Calculated properties

Formula & Symmetry & System & experiment & Method & Remark & Result \\
\hline
ScCu₂InO₄ & #10 & uniaxially strained by -3% along [100] & - & PBEsol & doubtful & harmonic mean of the directional hole effective masses 2.139 m_e \\
AgInBr₂ & #164 & (0001)-plane biaxial strain: +4.5% & - & MACE-MPA-0 (machine-learned potential) & - & atomic volume 31.7 Å³/atom \\
ordered ZnS₀.₅Se₀.₅ & #160 & uniaxially strained by +1.2% along [0001] & - & PBEsol & - & atomic volume 20.9 Å³/atom \\
ordered Mg₀.₅Cd₀.₅Se & #166 & keeping the MgZnSe₂ lattice & - & PET-MAD-S 1.6 (machine-learned potential) & - & c44 52.51 GPa \\
4H-SiC & - & (11-20)-plane biaxial strain: +1.6% & unstrained SiC (R3m): volume = 10.35 Å³/atom (diffraction) & EDIP (force field) & - & atomic volume 10.6 Å³/atom \\
ordered CdSe₀.₂₅Te₀.₇₅ & #156 & (0001)-plane biaxial strain: +2% & - & bond-order (force field) & - & strain energy 5.820 meV per atom; average in-plane normal stress (+ tensile, − compressive) 1.415 GPa \\
WRuC & #160 & - & - & r2SCAN & - & E_form 0.20 eV atom⁻¹ \\
VWO₅ & #31 & (001)-plane biaxial strain: +1.2% & - & LDA & - & net magnetization 0.13 Bohr magnetons per atom \\
SrMnCoAs₂ & #119 & (001)-plane biaxial strain: +0.8% & - & PBEsol & - & unit cell dimension a 3.925 Å; cell parameter along the c axis 11.43 Å; density ρ 6.627 g/cc; ⟨dNN⟩ 2.487 Å; shortest center-to-vertex distance in the As coordination polyhedron 2.300 Å; longest As–neighbour distance in the first coordination sphere 2.300 Å \\
ZrTi₂N₃ & #164 & keeping the ZrV₂N₃ lattice & - & PBEsol & - & D(E) averaged from about 0.2 eV below to about 0.2 eV above EF 0.331 states/eV per atom \\
Mn₃GaN & #221 & collinear AFM, moments changing sign from one (111) plane to the next & Mn3GaN (cubic, Pm-3m): ordered moment = 2.34 μB (for Mn, 4.2 K) & PBE & - & D(E) averaged from about 0.4 eV below to about 0.4 eV above EF 0.751 states/eV per atom; largest single-site spin moment (m_max) 1.712 μ_B; energy difference ΔE with respect to the ferromagnetically initialised state -30.52 meV per Mn atom \\
MgAl2S4 & Fd-3m & -0.5% biaxial strain in the (001) plane & - & PBE & - & strain energy 0.243 meV per atom; average in-plane normal stress (+ tensile, − compressive) -0.413 GPa \\
antiperovskite ZnCNi₃ & - & - & - & PET-OMat-S (machine-learned potential) & - & atomic volume 10.6 Å³/atom \\
Fe9NiPtPd & Pm & - & - & PET-OMat-S (machine-learned potential) & - & E_form 0.01 eV atom⁻¹ \\
Fe2CoPd & P-6m2 & - & - & SevenNet-0 (machine-learned potential) & - & c44 35.68 GPa; Hill-averaged Poisson ratio 0.411; polycrystalline longitudinal sound velocity 5.156 km s⁻¹; aggregate shear-wave velocity VS 2.000 km s⁻¹; Debye temperature (elastic) 284.6 K \\
Hg2SSe & P3m1 & +3% biaxial strain in the (0001) plane, other dimensions held & - & PBE & - & theoretical bandgap 0.00 eV \\
Hf2NbTi2C5 & R3m & +0.75% biaxial strain in the (0001) plane & - & PBE & - & atomic volume 11.5 Å³/atom \\
Sn₅Ge₃Si₄ & #156 & - & - & GFN1-xTB (tight binding) & - & incompressibility 61 GPa \\
Ba₂AuGaF₈ & #99 & - & - & PBE+D3(BJ) & - & D(E) averaged from about 0.4 eV below to about 0.4 eV above EF 0.139 states/eV per atom \\
Ge₂SiC & #160 & under 6 GPa pressure & - & GFN1-xTB (tight binding) & - & atomic volume 16.4 Å³/atom \\
HfZrSnSe₆ & - & nanosheet, keeping the HfZrTiSe₆ lattice & - & PBE & - & ionization energy 5.51 eV \\
CuI & P4/nmm & - & CuI (marshite, F-43m): density = 5.63 g/cm³ & PBE+D3(BJ) & - & density ρ 6.289 g/cc; ⟨dNN⟩ 2.646 Å; unit cell dimension a 4.023 Å; cell parameter along the c axis 6.215 Å; minimum Cu–neighbor distance d_min 2.646 Å \\
TiNbN₂ & #141 & - & - & LDA & doubtful: it includes the strain energy of another functional's geometry & E_form -1.81 eV atom⁻¹ \\
W₂MoO₉ & #65 & (001)-plane biaxial strain: +1.5% & - & PBE & - & atomic volume 15.8 Å³/atom \\